Simulation summary

Cu4MoTi [F-43m], with the lattice vectors of TiMoCo4 / PBEsol / mean distance to the closest neighbouring atom: 2.442 Å / average distance from the Cu site to its 6 nearest neighbors: 2.310 Å
stannite SnMnCu2S4 [I-42m] / r2SCAN / density of electronic states g(E) within roughly 0.2 eV on either side of the Fermi level: 0.030 states/eV per atom / electron spin polarization in an energy window around EF: 17.25 % / highest spin moment of any atom: 4.297 μ_B [measured: ordered moment = 4.28 μB (for Mn, at 2 K, by neutron diffraction, on a single crystal)]
NbVSiN [R3m], at 1.5 GPa / rSCAN / calculated E_gap: 0.00 eV
HfSnCl8 [P2], -4.5% uniaxial strain along [100] / LDA / calculated smallest direct gap: 2.437 eV
ordered W0.75Mo0.25SSe [P3m1] / GFN1-xTB (tight binding) / effective mass of electrons: 0.98 m_0
Ta2GaScO8 [Imm2], at 2.5 GPa / PBE / volume: 11.6 Å³/atom
MnLi5O4 [Aea2] / PBE+U / volume: 10.0 Å³/atom
ordered BaZr0.5Ti0.5O3 [P4/mmm], -1.5% equibiaxial strain in (110), other strain components zero / rev-vdW-DF2 / calculated E_gap: 2.18 eV [measured: unstrained BaZr0.5Ti0.5O3 (alloy, Pm-3m): band gap = 3.3 eV (diffuse reflectance)]
NbW [Cmmm] / r2SCAN / density of electronic states g(E) within roughly 0.2 eV on either side of the Fermi level: 0.636 states/eV per atom / average Fermi velocity: 7.351 10⁵ m/s / arithmetic mean of the Voigt and Reuss shear moduli: 72.31 GPa / Young's modulus (Voigt–Reuss–Hill average): 197.9 GPa / VRH Poisson's ratio: 0.368 / longitudinal wave velocity of the polycrystalline aggregate: 5.037 km/s
Cu2O [Pn-3m], ε_[111] = +1.5%, uniaxial / PBE+D3 / energy relative to the unstrained structure: 0.095 meV per atom / applied uniaxial stress (σ > 0 for tension): 0.071 GPa
ordered Cd0.5Zn0.5Se [P3m1] / optB88-vdW / effective mass of electrons: 0.07 m_0
ordered Sc0.25In0.375Al0.375N [Cmm2] / PET-OMAD-S (machine-learned potential) (remark: without LO-TO splitting) / highest Γ-point phonon frequency: 692 cm-1
FeNa2O3 [Cmc2_1], ε_biax = +1% in the (001) plane / PBE0 / highest spin moment of any atom: 3.289 μ_B
GaCuLi6 [P-6m2] / PET-OMAD-S (machine-learned potential) (remark: without LO-TO splitting) / highest Γ-point phonon frequency: 428 cm-1
ordered AlP0.6As0.4 [R3m] / SevenNet-l3i5 (machine-learned potential) / elastic stiffness constant C44: 31.89 GPa
Ga3AlO6 [R3] / MACE-MPA-0 (machine-learned potential) / ΔEf: -2.28 eV/atom